We ran PET-MAD-S 1.6+D3(BJ) (machine-learned potential) on Hg₃ZnS₃Se (Pm) and found that its lowest optical phonon at the zone centre (negative if imaginary) is 20.48 cm⁻¹.
When Ba3HfTi2O9 (Pmm2) (-0.8% uniaxial strain along [010]) is calculated with SevenNet-0 (machine-learned potential), the volume is 13.9 Å³ per atom.
When Si2CGe (R3m) (+3% biaxial strain in the (0001) plane) is calculated with DFT (PBE), the lattice constant a is 3.664 Å, the lattice constant c is 17.59 Å, the density is 3.429 g/cm³, the mean distance to the nearest neighbour is 2.082 Å, the shortest distance from C to its first shell of neighbours is 1.911 Å and the longest distance from C to its first shell of neighbours is 2.206 Å.
When La₂BiSb₃ (Aem2) (under biaxial strain of -3% in the (001) plane, other dimensions fixed) is calculated with DFT (PBEsol), the mean distance to the nearest neighbour is 3.064 Å, the shortest distance from La to its first shell of neighbours is 3.171 Å and the longest distance from La to its first shell of neighbours is 3.426 Å.
When SiGe3C4 (P-43m) (+2% uniaxial strain along [001]) is calculated with r2SCAN+D3(BJ), the calculated band gap is 1.91 eV.
We ran Tersoff (force field) on ordered Si₀.₅Ge₀.₅ (P3m1) and found that its elastic constant C44 is 51.36 GPa, its Poisson's ratio (Hill average) is 0.232, its Vickers hardness (empirical estimate) is 8.493 GPa, its longitudinal speed of sound in a polycrystal is 6.405 km/s, its transverse speed of sound in a polycrystal is 3.782 km/s and its elastic Debye temperature is 450.3 K.
Experimentally, SrTiO3 (Pm-3m) has a smallest direct gap of 3.85 eV (spectroscopic ellipsometry at room temperature). When cubic STO is calculated with hybrid DFT (HSE06), the calculated smallest direct gap is 3.699 eV.
We ran DFT (PBE) on Mn2CoGaN (P4/mmm) and found that its density of states within about 0.2 eV of the Fermi level is 0.846 states/eV per atom, its spin polarisation near the Fermi level is 9.30 % and its largest spin moment on one atom is 1.340 μB.
We ran DFT (r2SCAN) on ordered Zr₀.₅Ti₀.₅Si₂ (P2/c) and found that its formation energy is -0.49 eV per atom.
We ran PET-MAD-S 1.6 (machine-learned potential) on HfZrTiGeO8 (I-4) (-0.75% uniaxial strain along [001]) and found that its energy relative to the unstrained cell is 0.482 meV/atom and its uniaxial stress, positive in tension is -2.072 GPa.
When Co₂CuAl (Pmmm) (lattice fixed to that of Ta₂CuAl) is calculated with revPBE, the net magnetic moment is 0.73 μB per atom.
When unstrained RbCdSb (P4/nmm) is measured, a = 4.823 Å (single crystal, 100 K, single-crystal X-ray diffraction). When RbCdSb (P4/nmm) (biaxially strained by +1.2% in the (001) plane) is calculated with DFT (r2SCAN), the lattice constant a is 4.990 Å, the lattice constant c is 8.443 Å, the density is 5.048 g/cm³, the mean distance to the nearest neighbour is 3.241 Å, the shortest distance from Cd to its first shell of neighbours is 2.997 Å and the longest distance from Cd to its first shell of neighbours is 2.997 Å.
We ran DFT (LDA) on VSTe (P3̄m1) and found that its net magnetic moment is 0.00 μB per atom.
In the lab, PtTe (P63/mmc) shows a = 4.138, c = 5.461 Å (NiAs type). When PtTe (P63/mmc) is calculated with PBE+D3(BJ), the density is 12.53 g/cm³, the mean distance to the nearest neighbour is 2.795 Å, the lattice constant a is 4.207 Å, the lattice constant c is 5.579 Å and the shortest distance from Pt to another atom is 2.790 Å.
When ordered Si₃.₅Ge₀.₅C₃ (R3m) is calculated with rev-vdW-DF2, the density of states within about 0.4 eV of the Fermi level is 0.131 states/eV per atom.
Measurements on unstrained CuScO2 (P63/mmc) find a volume of 12.78 Å³/atom (11 K, diffraction). When 2H-copper scandium oxide (biaxially strained by -3% in the (0001) plane) is calculated with DFT (PBEsol), the volume is 12.0 Å³ per atom.
When Co₃PtSi₄ (R3) is calculated with PET-OMat-S (machine-learned potential), the elastic constant C44 is 71.41 GPa.
We ran DFT (PBEsol) on TiNiZn₂ (Fm3̄m) and found that its formation energy is -0.25 eV per atom.
We ran HSE06@PBE on CdMgZn₂Se₄ (P4̄2m) and found that its calculated smallest direct gap is 2.103 eV.
We ran PET-OMAD-S (machine-learned potential) on GeBi₂Ga₂Se₇ (P3̄m1) (remark: doubtful: it includes the strain energy of another functional's geometry) and found that its formation energy is -0.33 eV per atom.
We ran vdW-DF-cx on HfZrN2 (C2/m) and found that its volume is 11.7 Å³ per atom.
We ran SevenNet-0 (machine-learned potential) on Co₃NiSi₈ (C2/m) (biaxially strained by +0.5% in the (001) plane) and found that its energy relative to the unstrained cell is 0.109 meV/atom and its mean in-plane stress, positive in tension is 0.310 GPa.
We ran TPSS on ordered W₀.₂₅Mo₀.₇₅ (C2/m) (atomic ordering with Immm symmetry) (remark: doubtful: it includes the strain energy of another functional's geometry) and found that its energy relative to the P2/m order is -0.816 meV/atom.
When TiBiFe₂O₆ (R3) is calculated with DFT (PBEsol) (remark: doubtful: the average over energy may be far from the value at the Fermi level itself, and can even change the other way), the density of states within about 0.2 eV of the Fermi level is 0.778 states/eV per atom and the spin polarisation near the Fermi level is 17.95 %.
We ran PBE+D3(BJ) on Ga2TeSe (Cm) (+4.5% shear strain between [100] and [010]) and found that its mean distance to the nearest neighbour is 2.532 Å, its shortest distance from Te to its first shell of neighbours is 2.669 Å and its longest distance from Te to its first shell of neighbours is 2.715 Å.
When YNbO4 (M fergusonite (monoclinic), C2/c) is measured, the highest zone-centre phonon is 832 cm⁻¹ (Raman-active modes only, Raman spectroscopy). When YNbO₄ (yttrium niobate) (P4̄m2) is calculated with DFT (PBEsol) (remark: without LO-TO splitting), the highest zone-center phonon frequency is 648 cm⁻¹.
Measurements on CdTe (F-43m) find a volume of 34.01 Å³/atom (diffraction). When wurtzite cadmium telluride (P6₃mc) is calculated with DFT (r2SCAN), the volume is 35.0 Å³ per atom.
When Co3Nb2O8 (C2/c) is calculated with PBE+U, the net magnetic moment is 0.00 μB per atom.
We ran DFT (LDA) on NiCu₃ (Cmmm) (remark: doubtful: it includes the strain energy of another functional's geometry) and found that its formation energy is 0.05 eV per atom.
When ordered GaSe₀.₅S₀.₅ (P6̄m2) (uniaxial strain ε = +2% along [11̄00]) is calculated with GLLB-SC, the hole mass (harmonic mean over directions) is 0.348 m_e.
We ran DFT (r2SCAN) on TaWAs₂ (Pmm2) (biaxially strained by -2.4% in the (100) plane) and found that its lattice constant a is 3.453 Å, its lattice constant b is 3.308 Å, its lattice constant c is 5.710 Å, its density is 13.10 g/cm³, its mean distance to the nearest neighbour is 2.545 Å and its shortest distance from W to its first shell of neighbours is 2.535 Å.
When ordered Sn₀.₁Si₀.₄Ge₀.₅ (I4̄) (uniaxial strain ε = -1% along [001]) is calculated with DFT (r2SCAN), the hole mass (harmonic mean over directions) is 0.162 m_e, the energy relative to the unstrained cell is 0.818 meV/atom and the uniaxial stress, positive in tension is -1.079 GPa.